Calculated properties

rVV10 predicts that TaPtTe4 in P2/m (at 6 GPa) has a density of states within about 0.2 eV of the Fermi level of 0.572 states/eV per atom.
LAK gives CuBC in P-6m2, no. 187 a density of states within about 0.2 eV of the Fermi level of 0.119 states/eV per atom.
AM05 predicts that In3P2Sb in P3m1, no. 156 (remark: without LO-TO splitting) has a highest zone-center phonon of 313 cm⁻¹. Experimentally, In3P2Sb (alloy, F-43m) has a highest zone-centre phonon of 295 cm⁻¹ (film, room-temperature Raman scattering).
r²SCAN gives Zr6CN3 in R3, no. 146 (-4.5% biaxial strain in the (0001) plane) a volume of 13.9 Å³ per atom.
GGA-PBE predicts that cobaltous fluoride (CoF2) in P4_2/mnm, no. 136 (-2.4% biaxial strain in the (001) plane) has a magnetic moment of 0.00 μB per atom.
LDA gives La2ScNb in Pmm2 a lattice constant a of 3.143 Å, a lattice constant b of 5.379 Å, a lattice constant c of 5.805 Å, a density of 7.034 g/cm³ and a mean distance to the nearest neighbour of 3.128 Å.
GGA-PBE gives titanium orthosilicate (TiSiO4) in Cmmm, no. 65 (on the lattice of SiGeO4) (remark: without LO-TO splitting) a highest zone-center phonon of 895 cm⁻¹.
LDA predicts that TiNbAl6 in C2/m, no. 12 (-2% biaxial strain in the (100) plane) has a density of states within about 0.2 eV of the Fermi level of 0.295 states/eV per atom, an energy relative to the unstrained cell of 13.14 meV/atom and a mean in-plane stress, positive in tension of -7.038 GPa.
GGA-PBE predicts that PtPdGe2 in Pmn2_1, no. 31 (at 7.5 GPa) has a longest distance from Pd to its first shell of neighbours of 2.968 Å and a change in volume of -4.797 %.
MACE-MPA-0+D3(BJ) (machine-learned potential) gives B4 magnesium monoxide (-1.6% uniaxial strain along [1-100]) a volume of 11.8 Å³ per atom. In experiments on unstrained MgO (Fm-3m), the volume is 9.33 Å³/atom (diffraction).
AM05 gives Sr2BiFeO6 in Fm-3m, no. 225 (remark: not the ground state) a density of states within about 0.2 eV of the Fermi level of 0.328 states/eV per atom, a spin polarisation near the Fermi level of -89.03 % and a largest spin moment on one atom of 2.458 μB.
PET-MAD-S 1.6 (machine-learned potential) predicts that Cs2SnGeI6 in P4/mmm, no. 123 has a shear modulus (Hill average) of 9.39 GPa, a Young's modulus (Hill average) of 23.75 GPa, an elastic constant C11 of 38.08 GPa, an elastic constant C12 of 5.75 GPa, an elastic constant C13 of 6.17 GPa and an elastic constant C33 of 38.54 GPa.
GGA-PBE gives silver plumbite (Ag2PbO2) in C2/c, no. 15 (-2% uniaxial strain along [100]) a volume of 18.6 Å³ per atom. When unstrained Ag2PbO2 (C2/c) is measured, the volume is 17.34 Å³/atom (diffraction).
GGA-PBEsol gives elpasolite dipotassium sodium aluminum hexafluoride (+3% biaxial strain in the (110) plane) (remark: without LO-TO splitting) a highest zone-center phonon of 579 cm⁻¹. As measured, unstrained K2NaAlF6 (Fm-3m) has a highest zone-centre phonon of 590 cm⁻¹ (infrared band).
PW91 predicts that dizirconium silicide (Zr2Si) in I4/mcm, no. 140 (+4.5% biaxial strain in the (001) plane) has a density of states within about 0.2 eV of the Fermi level of 0.462 states/eV per atom.
r²SCAN gives Mg2HgSn2S5 in I4/mmm, no. 139 (remark: doubtful) a density of states within about 0.2 eV of the Fermi level of 0.170 states/eV per atom.
GGA-PBE predicts that GaInAsN in R3m, no. 160 (remark: doubtful) has a mean Fermi velocity of 3.693 10⁵ m/s.
Stillinger-Weber (force field) predicts that CdHg2Zn3Se6 in Cm, no. 8 has a bulk modulus of 61 GPa.
GGA-PBEsol gives CrWN2 in Pmm2 (+4.5% shear strain between [010] and [001]) (remark: doubtful) a density of states within about 0.2 eV of the Fermi level of 0.615 states/eV per atom, a mean Fermi velocity of 3.392 10⁵ m/s, an energy relative to the unstrained cell of 13.99 meV/atom and a shear stress of 10.99 GPa.
GGA-PBEsol predicts that WCo3PtFe3 in P-4m2, no. 115 has a volume of 11.7 Å³ per atom.
SCAN predicts that a nanosheet of InGaSe2 (remark: doubtful) has an electron affinity of 4.36 eV.
optB88-vdW gives TiSeTe in Pm a formation energy of -0.99 eV per atom.
GGA-PBEsol predicts that In2Ga3P2As3 in Imm2, no. 44 (-4.5% uniaxial strain along [001]) has a longest distance from Ga to its first shell of neighbours of 2.455 Å and a mean transverse strain of 1.618 %.
rSCAN gives Cd2Hg2Cl3I5 in Pmm2, no. 25 (+3% biaxial strain in the (001) plane) a hole mass (harmonic mean over directions) of 0.967 m_e.